Simulation summary

compound, symmetry, system, functional, remark, result, experiment
orthorhombic W₅Co, "Cmmm, No. 65", at 5 gigapascals, DFT (LDA), -, magnetic moment 0.21 μB per atom, -
SnGeTe₂, -, 2D slab, PBE0@PBE, -, ionization energy 4.99 eV, -
trigonal W₂MoO₉, "P3̄m1, No. 164", +0.8% [0001] uniaxial strain, DFT-PBEsol, -, lattice constant a 5.362 Å; lattice constant c 6.637 Å; density 6.106 g/cm³; mean distance to the nearest neighbour 1.900 Å; shortest distance from W to its first shell of neighbours 1.905 Å; longest distance from W to its first shell of neighbours 1.906 Å, -
trigonal HgAl₂SiO₆, "P3̄m1, No. 164", -, PBE+D3(BJ), doubtful: the gap is so narrow that the bands may be inverted, electron effective mass 0.29 electron masses, -
trigonal GaInSb₂, "P3m1, No. 156", +2% equibiaxial strain in (0001), DFT-r2SCAN, -, density of states within about 0.2 eV of the Fermi level 0.020 states/eV per atom, -
trigonal Ge₃C₂S₂, "P3, No. 143", +3% equibiaxial strain in (0001), DFT-PBEsol, -, volume 19.9 Å³ per atom, -
orthorhombic TiMo₆, "Fmmm, No. 69", -1.6% equibiaxial strain in (010), DFT (LDA), -, density of states within about 0.2 eV of the Fermi level 0.690 states/eV per atom, -
monoclinic CoPtNi₃Al₃, "Pm, No. 6", applied [001]–[010] shear of +4.5%, DFT-PBEsol, -, density of states within about 0.2 eV of the Fermi level 0.583 states/eV per atom; energy relative to the unstrained cell 7.533 meV/atom; shear stress 4.492 GPa, -
trigonal HgCd₃S₂Te₂, "P3m1, No. 156", -, Stillinger-Weber (force field), -, elastic constant C44 23.14 GPa, -
hexagonal InNbC₂, "P6₃mc, No. 186", -, DFT-PBE, -, formation energy 0.49 eV per atom, -
trigonal Ge₅Si₃, "P3m1, No. 156", +0.8% [11̄00] uniaxial strain, DFT-PBE, -, calculated smallest direct gap 0.240 eV, -
tetragonal HfVN₂, "P4/mmm, No. 123", -, DFT-HSE06, doubtful, largest spin moment on one atom 1.876 μB, -
anatase TiO2, I41/amd, -, DFT-PBE, without LO-TO splitting, highest zone-center phonon 603 cm⁻¹, "highest zone-centre phonon = 639 cm⁻¹ (anatase, powder, Raman)"
hexagonal AlB₂N₃, "P6₃mc, No. 186", -0.5% equibiaxial strain in (0001), DFT (LDA), -, lattice constant a 2.711 Å; lattice constant c 13.56 Å; density 3.487 g/cm³; mean distance to the nearest neighbour 1.586 Å; shortest distance from B to its first shell of neighbours 1.511 Å; longest distance from B to its first shell of neighbours 1.653 Å, -
monoclinic Sn₂Si₄C₅Ge, "Pm, No. 6", +1.2% [100] uniaxial strain, DFT-r2SCAN, -, longest distance from Sn to its first shell of neighbours 2.426 Å; mean transverse strain -0.324 %, -
YCoCu, Imma, -, DFT-PBE, -, density of states within about 0.2 eV of the Fermi level 0.882 states/eV per atom; spin polarisation near the Fermi level -24.15 %; largest spin moment on one atom 0.845 μB, -